When cubic magnesium germanide is calculated with PBE0, the heat of formation is -0.33 eV atom⁻¹. Experimentally, Mg2Ge (Fm-3m) has a formation enthalpy of -115 kJ/mol (CaF2 type (C1), 298 K).

When lacunar spinel AlV4S8 (No. 216) is calculated with DFT-r2SCAN, the spin moment of vanadium is 1.15 μB.

We ran AM05 on LaAgSb2 (P4/nmm) and found that its heat of formation is -0.77 eV atom⁻¹.

We ran BEEF-vdW on rock-salt potassium bromide and found that its volume per atom is 38.7 Å³/atom. Measurements on it find a volume of 35.94 Å³/atom (diffraction).